Computed values

Task: estimate the r²SCAN result for ZnInGaO4 (space group R3m).
Answer: volume 11.6 Å3/atom

Q: What does r²SCAN give for the (001) surface of LaScSi (space group I4/mmm)?
A: The work function Φ is 2.29 eV.

Q: What does RPBE harmonic vibrations give for Au3Pd-coated rhenium (0001) at 90 °C under a strain of +0.8%?
A: The stretching frequency ν(M–CO) at the on-top site is 374 cm⁻¹.

Q: What does our DFT code (PBEsol) give for Ru: the Ru(0001) surface with 3 N and 3 H added, and 1 Ru removed, structure ed2f82?
A: The total energy change from the initial state is 0.04 eV.

Task: estimate the r²SCAN result for CaIr2Si2 (0 0 1) (space group I4/mmm, no. 139).
Answer: γ_surf 1.34 J m-2

Q: What does r²SCAN give for TiNb7B8S8 (space group P3m1, no. 156)?
A: The ΔHf is -0.97 eV per atom.

Q: What does VASP (PBEsol) give for SnO containing 10^18.3 Tl atoms/cm³, grown at 610 °C and anion richness 1 (0 = anion-poor, 1 = anion-rich)?
A: The log10 of the hole concentration in cm⁻³ is 19.36, the log₁₀(compensating charge density/cm⁻³) is 12.99, the log₁₀(solubility/cm⁻³) is 19.82 and the thermodynamic supersaturation is -0.362 eV.

Q: What does RPBE give for Sc3AlN (1 0 0) (space group Pm-3m, no. 221)?
A: The activation barrier Ea for dissociating gaseous H2 on the surface, calculated with the RPBE functional is 0.21 eV, the ΔE‡(H2* dissociation, RPBE) is 0.35 eV, the RPBE energy of the H2 dissociation transition state relative to the gas-phase molecule and clean surface is 0.21 eV, the adsorption energy of intact H2 (RPBE) is -0.15 eV and the RPBE dissociative adsorption energy of H2 (adjacent fragments) is -1.41 eV.

Task: estimate the r²SCAN result for Co2Al5 (space group P63/mmc, no. 194).
Answer: volume 13.5 Å3/atom
In experiments on it, the volume is 13.67 Å³/atom (diffraction).

Task: estimate the r2SCAN+rVV10 result for ZnAl2S4 (space group P21/m, no. 11).
Answer: volume 19.7 Å3/atom
Experimentally, ZnAl2S4 (Fd-3m) has a volume of 17.88 Å³/atom (diffraction).

Q: What does r2SCAN+rVV10 give for Ga2I3 (space group P21/c)?
A: The electron density-of-states effective mass is 4.82 m_0, the electron effective mass in the lightest direction is 2.17 m_0, the heaviest principal electron mass is 2.79 m_0, the splitting between the lowest and next conduction bands at the conduction band minimum is 0.00 eV, the density of states effective mass of holes mdh is 2.23 m_0 and the smallest principal effective mass of holes is 0.83 m_0.

Q: What does HSE06+D3 give for WSeBr (space group F-43m, no. 216)?
A: The ΔHf is -0.47 eV per atom.

Q: What does r²SCAN give for LiCrNH (space group P4/mmm, no. 123)?
A: The ΔHf is -0.57 eV per atom.

Q: What does r²SCAN give for Hf4Ga2C3 (space group R-3m, no. 166)?
A: The E_compound − E_competing phases is 21 meV atom⁻¹ and the total DOS at the Fermi energy is 0.15 per eV per atom.

Task: estimate the r²SCAN result for BaRu4B4 (1 0 0) (space group P42/n, no. 86).
Answer: γ_surf 1.66 J m-2

Task: estimate the r²SCAN result for ScGaO2(OH)2 (space group Pm, no. 6).
Answer: ΔHf -2.24 eV per atom